First-principles data

Formula  Space group  Case  experiment  Theory  Remark  Result
monoclinic AgCuY2Se4  Cm  -  -  r2SCAN  -  static dielectric constant 14.6
rhombohedral Sc2ZnO  R3m  -  -  PBEsol  -  lowest optical-branch frequency at the BZ center (negative for an imaginary mode) 111.2 1/cm
tetragonal Mo7Ta  P4/mmm  -  -  r2SCAN  -  calculated E_gap 0.00 eV
rhombohedral NbLu2LiO6  R3  lattice parameters set to LiLa2NbO6 values  -  r2SCAN  without LO-TO splitting  highest Γ-point phonon frequency 694 1/cm
cubic MgSiF6  Fm-3m  -  -  HSE06+BSE  -  binding energy E_b of the lowest-energy direct exciton 2.184 eV; n_BSE(589 nm) 1.392
orthorhombic AgPdTi4  Cmmm  -  -  r2SCAN  -  electronic density of states near the Fermi level (within about 0.2 eV) 0.520 states/eV per atom
CdHgZnSe3  Cm  -  -  PBEsol  -  E_form -0.46 eV/atom
wolframite-type NbScO4  -  -  -  LAK  doubtful: it includes the strain energy of another functional's geometry  E_form -3.47 eV/atom
orthorhombic AuCaP  Amm2  -  -  TM  -  electronic density of states near the Fermi level (within about 0.4 eV) 0.243 states/eV per atom
trigonal Zr4Si2CN  P-3m1  -  -  PET-MAD-S 1.6 (machine-learned potential)  -  elastic stiffness constant C44 123.7 GPa; Voigt-Reuss-Hill Poisson ratio ν_VRH 0.291; speed of sound (longitudinal, polycrystalline) 6.490 km/s; polycrystalline transverse sound velocity 3.523 km/s; Debye temperature derived from elastic moduli 464.9 K
Ag2Al  Fm-3m  -  -  BLYP  -  electronic density of states near the Fermi level (within about 0.2 eV) 0.444 states/eV per atom; mean Fermi speed 10.69 10⁵ m/s
monoclinic Sr2SbSnP  P21/m  -  -  PBEsol  -  calculated E_gap 0.44 eV
BaPt2As  I-42d  -  -  LDA  doubtful  electronic density of states near the Fermi level (within about 0.2 eV) 0.276 states/eV per atom
cubic Hg3CaF8  Pm-3m  -  -  LDA  doubtful: it includes the strain energy of another functional's geometry  ΔE_mix vs. Fm-3m CaF2 and Fm-3m HgF2 1.628 meV per atom
trigonal Zn3MgSe2Te2  P3m1  4 GPa  -  r2SCAN0  -  calculated E_gap 2.85 eV
fluorite-type SrCl2  -  -  band gap = 7.5 eV (Cl K and L2)  PBEsol  -  calculated E_gap 5.26 eV